First-principles data

| compound | symmetry | case | expt. | functional | remark | result |
|---|---|---|---|---|---|---|
| rhombohedral In$_{4}$SSe$_{2}$Te | R3m, #160 | neutral S monovacancy, supercell size: 32 atoms | - | PBE+D3(BJ) | - | average outward relaxation of the first-neighbor shell around the defect -0.275 Å; maximum host-atom displacement 0.277 Å |
| SnPtSe4 | P2/m | Zr substituting for Sn, 1 in 4 | - | r2SCAN+D3(BJ) | - | a 5.857 Å; lattice constant b 3.775 Å; lattice parameter c 6.435 Å; doped-site bond distance d$_{avg}$, averaged over the 6 nearest neighbours 2.702 Å; volume change per atom 0.270 % |
| cubic strontium | Fm$\bar{3}$m, #225 | - | bulk modulus = 11.6 GPa (300 K) | MACE-MPA-0 (machine-learned potential) | - | bulk modulus K 14 GPa |
| tetragonal SnCuO$_{2}$ (tin copper oxide) | P4/nmm, #129 | (1 0 0) face, 5.7-Å-thick slab | - | DFT (PBEsol) | - | density of states within about 0.2 eV of the Fermi energy 0.402 states/eV per atom |
| zinc-blende CdTe | F-43m | (110) surface, 13.8 Å film | ionisation energy = 5.78 eV ((110) face) | DFT (r2SCAN) | - | valence band maximum below the vacuum level 5.50 eV |
| B3P2As | Imm2 | Sn substituting for As, 1 in 5 | - | DFT (PBEsol) | - | theoretical largest gap near E$_{F}$ 0.784 eV; theoretical ε(lowest unoccupied) − ε(highest occupied) 0.000 eV |
| zinc-blende CdSe | F-43m | - | CdSe (P63mc): volume = 28.05 Å³/atom (diffraction) | DFT (PBE) | - | average volume per atom 29.8 A^3/atom |
| orthorhombic O$_{4}$SeTeY$_{4}$ | Cmmm, #65 | - | - | MACE-MPA-0 (machine-learned potential) | - | Debye temperature Θ$_{D}$ from the average sound velocity 258.3 K |
| cubic La-In compound LaIn$_{3}$(1 1 1) surface | Pm$\bar{3}$m, #221 | 11.1-Å-thick slab | - | DFT (PBE) | - | mean NN distance 3.324 Å; slab thickness between the outermost nuclei 8.385 Å; shortest interatomic distance d$_{min}$ 3.258 Å |
| Hf2ZrTi2N5 | C2/m | Sn substituting for Ti, 1 in 6 | - | DFT (PBE) | - | density of states within about 0.4 eV of the Fermi energy 0.338 states/eV per atom |
| monoclinic GeN$_{8}$Si$_{3}$Sn$_{2}$ | Pm, #6 | - | - | DFT (LDA) | - | heat of formation -0.79 eV per atom |
| rhombohedral bismuth(0001) surface | - | 19.2-Å-thick slab | Bi (phase not stated): mean surface energy = 0.55 J/m² (523 K, approximate value) | WC | doubtful: it includes the strain energy of another functional's geometry | surface energy per unit area 0.28 J/m2 |
| rhombohedral ordered In$_{0.4}$Ga$_{0.6}$N | R3m, #160 | N-site O (site 2 of 5), 6.67% O substitution | - | DFT (PBEsol) | - | a 3.305 Å; lattice parameter c 41.28 Å; doped-site bond distance d$_{avg}$, averaged over the 4 nearest neighbours 2.119 Å; volume change per atom 0.290 % |
| trigonal gallium antimonide | P3m1, #156 | - | GaSb (F-43m): band gap = 0.67 eV | DFT (r2SCAN) | - | theoretical largest gap near E$_{F}$ 0.387 eV; theoretical ε(lowest unoccupied) − ε(highest occupied) 0.387 eV |
| RhB | P63/mmc | (10-10) surface, 11.6 Å film | - | DFT (r2SCAN) | doubtful: it includes the strain energy of another functional's geometry | surface energy per unit area 2.46 J/m2 |
| aluminum antimonide | - | - | volume = 28.86 Å³/atom (diffraction) | PET-OMAD-S (machine-learned potential) | - | average volume per atom 29.1 A^3/atom |
| hexagonal ordered GaSe$_{0.5}$S$_{0.5}$ | P$\bar{6}$m2, #187 | - | - | DFT (LDA) | - | theoretical largest gap near E$_{F}$ 0.997 eV; theoretical ε(lowest unoccupied) − ε(highest occupied) 0.997 eV |
| hexagonal Ga$_{3}$NO$_{3}$(0001) surface | P6$_{3}$/m, #176 | 6.2-Å-thick slab | - | HSE06@PBE | - | theoretical bandgap 3.01 eV |
| tantalum metal | - | thin (111)-oriented layer, roughly 10 Å in thickness, outermost Ta sites occupied by Ti | - | DFT (PBE) | - | net spin moment 0.22 Bohr magnetons per atom |
| rhombohedral indium monotelluride | R3m, #160 | - | InTe (tetragonal TlSe-type, I4/mcm): band gap = 0.4 eV (77 K, scanning tunnelling spectroscopy) | r2SCAN+D3(BJ) | - | theoretical minimum direct energy gap 0.774 eV |
| monoclinic HfZr$_{2}$TaS$_{8}$ (hafnium zirconium tantalum sulfide) | P2, #3 | two-dimensional crystal, 2L | - | PBE+D3(BJ) | - | work function 5.30 eV |
| triclinic AgBi$_{2}$NaP$_{4}$Se$_{12}$ | P1, #1 | - | - | PET-OMat-S (machine-learned potential) | - | average volume per atom 28.2 A^3/atom |
| WNb3O8 | Pmmm | - | - | DFT (PBE) | - | average volume per atom 11.8 A^3/atom |
| 2H-gallium(III) phosphide | - | neutral P monovacancy, 36-atom supercell, Ga-rich conditions | - | WC | doubtful: it includes the strain energy of another functional's geometry | ΔE$_{f}$ 2.71 eV |
| Mo2C | Pbcn | - | - | DFT (PBE) | - | density of states within about 0.4 eV of the Fermi energy 0.577 states/eV per atom |
| orthorhombic AlAs$_{2}$Ga$_{2}$P(0 1 0) surface | Imm2, #44 | 6.0-Å-thick slab | - | PET-MAD-S 1.6 (machine-learned potential) | - | surface energy per unit area 0.83 J/m2 |
| cubic BaZrO3 | Pm-3m | K substituting for Ba, 1 in 7 | undoped BaZrO3 (cubic perovskite, Pm-3m): band gap = 5.3 eV | optB88-vdW | - | theoretical largest gap near E$_{F}$ 3.316 eV; theoretical ε(lowest unoccupied) − ε(highest occupied) 0.000 eV |
| BiSbSe$_{3}$ | - | Se-site As (next to 3 Sb) in a sheet, 1 of 21 replaced | - | BLYP+D3 | doubtful | work function 5.18 eV |
| trigonal Pt-Ga compound Pt$_{2}$Ga$_{3}$(0001) surface | P$\bar{3}$m1, #164 | 5.3-Å-thick slab | - | DFT (r2SCAN) | - | work function 4.69 eV |
| AuCu3-type ScIn3 | Pm-3m | - | - | DFT (r2SCAN) | - | density of states within about 0.4 eV of the Fermi energy 0.374 states/eV per atom |
| trigonal Cd$_{2}$MnS$_{3}$ (cadmium manganese sulfide) | P3m1, #156 | - | - | DFT (PBE) | not the ground state | bulk modulus K 55 GPa |
| MnP-type IrSi | Pnma | (001) surface, 9.4 Å film | IrSi (Pnma): work function = 5.08 eV (photoemission in UHV) | DFT (PBE) | - | work function 4.74 eV |